Task: estimate the PBEsol result for Zn$_2$TlNaF$_6$ (Pmm2, no. 25) (at 5 GPa).
Answer: volume 12.7 Å³ per atom

Task: estimate the PET-OMat-S (machine-learned potential) result for V$_6$WN$_7$ (R$\bar{3}$, no. 148).
Answer: volume 9.0 Å³ per atom

Q: What does r²SCAN give for ZrCoP$_2$ (P4/nmm, no. 129) (+3% uniaxial strain along [001])?
A: The density of states within about 0.2 eV of the Fermi level is 0.536 states/eV per atom, the energy relative to the unstrained cell is 8.556 meV/atom and the uniaxial stress, positive in tension is 6.450 GPa.

Q: What does PBEsol give for Zn$_2$SSe (Pmn2$_1$, no. 31) (+0.8% biaxial strain in the (010) plane)?
A: The energy relative to the unstrained cell is 1.043 meV/atom and the mean in-plane stress, positive in tension is 0.997 GPa.

Task: estimate the PBEsol result for Mg$_2$GeSiO$_6$ (Cc, no. 9) (-2.4% biaxial strain in the (010) plane).
Answer: volume 10.3 Å³ per atom

Q: What does PBE give for zinc pyroarsenate (Zn$_2$As$_2$O$_7$) (C2/m, no. 12)?
A: The hole mass (harmonic mean over directions) is 1.663 m_e.

Task: estimate the Stillinger-Weber (force field) result for Hg$_5$Se$_2$Te$_3$ (Cm, no. 8).
Answer: lowest optical phonon at the zone centre (negative if imaginary) 41.60 cm⁻¹

Q: What does MACE-MPA-0 (machine-learned potential) give for B$_2$Al$_2$N$_3$P (Pm, no. 6)?
A: The shear modulus (Hill average) is 70.53 GPa, the Young's modulus (Hill average) is 184.0 GPa, the Poisson's ratio (Hill average) is 0.304, the longitudinal speed of sound in a polycrystal is 9.004 km/s, the transverse speed of sound in a polycrystal is 4.778 km/s and the elastic Debye temperature is 738.3 K.

Q: What does MACE-MPA-0 (machine-learned potential) give for AlGa$_2$Lu$_2$N$_5$ (I4mm, no. 107)?
A: The formation energy is -0.93 eV per atom.

Q: What does PET-OMat-S (machine-learned potential) give for In$_2$NP (P3m1, no. 156) (remark: without LO-TO splitting)?
A: The highest zone-center phonon frequency is 458 cm⁻¹.

In experiments on BiAgLi2 (F-43m), the volume is 19.10 Å³/atom (diffraction).
Task: estimate the PBEsol result for BiAgLi$_2$ (F$\bar{4}$3m, no. 216).
Answer: volume 19.0 Å³ per atom

Q: What does GLLB-SC give for low cristobalite (silica)?
A: The hole mass (harmonic mean over directions) is 1.857 m_e.

Q: What does PBEsol give for cesium hexafluoroarsenate (CsAsF$_6$) (R$\bar{3}$, no. 148) (remark: doubtful)?
A: The lowest optical phonon at the zone centre (negative if imaginary) is 60.56 cm⁻¹.

Measurements on YTaO4 (phase not stated) at ambient pressure find an optical gap of 5.2 eV (luminescence excitation spectrum).
Task: estimate the HSE06@PBE result for yttrium tantalate (YTaO$_4$) (P$\bar{4}$m2, no. 115) (at 3 GPa).
Answer: calculated band gap 4.39 eV

Q: What does PBEsol give for GeHf$_2$N$_4$ (P2$_1$/m, no. 11) (remark: doubtful)?
A: The hole mass (harmonic mean over directions) is 1.310 m_e.

Q: What does PET-OMat-S (machine-learned potential) give for In$_2$CS (R3m, no. 160) (-1% biaxial strain in the (0001) plane)?
A: The energy relative to the unstrained cell is 2.142 meV/atom and the mean in-plane stress, positive in tension is -1.637 GPa.

Task: estimate the PET-MAD-S 1.6 (machine-learned potential) result for AlNb$_6$Sb (Pm$\bar{3}$, no. 200).
Answer: formation energy -0.30 eV per atom

Q: What does PBEsol give for Al$_4$P$_3$Sb (Cm, no. 8) (+2.4% shear strain between [010] and [001])?
A: The energy relative to the unstrained cell is 1.757 meV/atom and the shear stress is 1.046 GPa.

Q: What does PET-MAD-S 1.6 (machine-learned potential) give for Co$_4$Nb$_2$TaTi (Amm2, no. 38) (+1.6% uniaxial strain along [001], other dimensions held)?
A: The energy relative to the unstrained cell is 2.999 meV/atom and the uniaxial stress, positive in tension is 4.287 GPa.

Q: What does WC give for rock-salt ZnTe (Fm-3m)?
A: The density of states within about 0.2 eV of the Fermi level is 0.446 states/eV per atom and the mean Fermi velocity is 6.492 10⁵ m/s.

Q: What does LDA give for CrWVN$_3$ (P3m1, no. 156) (remark: doubtful: it includes the strain energy of another functional's geometry)?
A: The formation energy is -1.00 eV per atom.

Task: estimate the PBE result for MgSrOTe (Cmcm, no. 63).
Answer: volume 23.5 Å³ per atom

Q: What does PBE+D3 give for LuLiH2F2 (R3m) (at 8 GPa)?
A: The volume is 10.4 Å³ per atom.

Q: What does PBE give for NiCoMo$_4$ (R$\bar{3}$m, no. 166) (at 3 GPa)?
A: The density of states within about 0.2 eV of the Fermi level is 1.267 states/eV per atom.